{"formula": "TaNbC", "sg": "P3m1", "xc": "RPBE", "remark": "doubtful: it includes the strain energy of another functional's geometry", "E_f [eV per atom]": -0.6}
{"formula": "Sn₂SiGeC₄", "sg": "P-4m2", "case": "(2+2) SL", "xc": "PBEsol", "calculated density [g/cm³]": 6.009, "mean nearest-neighbour distance [Å]": 2.013, "a-axis length [Å]": 3.344, "lattice constant c [Å]": 19.08, "average distance between Si and its 4 nearest neighbours [Å]": 1.939, "average distance between Ge and its 4 nearest neighbours [Å]": 1.999}
{"formula": "SnZnSe₂", "case": "sheet, parallel-stacked bilayer, Se on top of Se", "xc": "PBE+D3(BJ)", "remark": "doubtful", "IP [eV]": 6.1}
{"formula": "Hf₂CN", "sg": "C2/m", "xc": "PBEsol", "D(E) averaged from about 0.4 eV below to about 0.4 eV above EF [states/eV per atom]": 0.227}
{"formula": "In3NPAs", "sg": "P3m1", "xc": "PBE+D3(BJ)", "D(E) averaged from about 0.4 eV below to about 0.4 eV above EF [states/eV per atom]": 0.121}
{"formula": "HfSTe", "case": "sheet, two layers, parallel, S over a hollow", "xc": "r2SCAN", "electron affinity (EA) [eV]": 5.2}
{"formula": "CoNiSi₄", "sg": "R-3m", "xc": "PBEsol", "calculated Eg [eV]": 0.0}
{"formula": "niobium monocarbide", "sg": "P-6m2", "xc": "PBE", "calculated Eg [eV]": 0.0, "measured": "NbC (Fm-3m): band gap 0 eV (a metal, no gap)"}
{"formula": "GeS2", "sg": "Ibam", "xc": "LDA", "hole effective mass (harmonic mean over directions) [m0]": 1.478}
{"formula": "Sn₂Ge₂SeSTe₂", "sg": "Pm", "case": "(1+1) SL", "xc": "rev-vdW-DF2", "volume [Å3/atom]": 28}
{"formula": "YTiC₄", "sg": "Pmmm", "xc": "MS2", "remark": "doubtful: it includes the strain energy of another functional's geometry", "E_f [eV per atom]": 0.1}
{"formula": "HfGeSi₄C₆", "sg": "P3m1", "case": "(1+1) SL", "xc": "PET-OMat-S (machine-learned potential)", "bulk modulus B0 [GPa]": 180}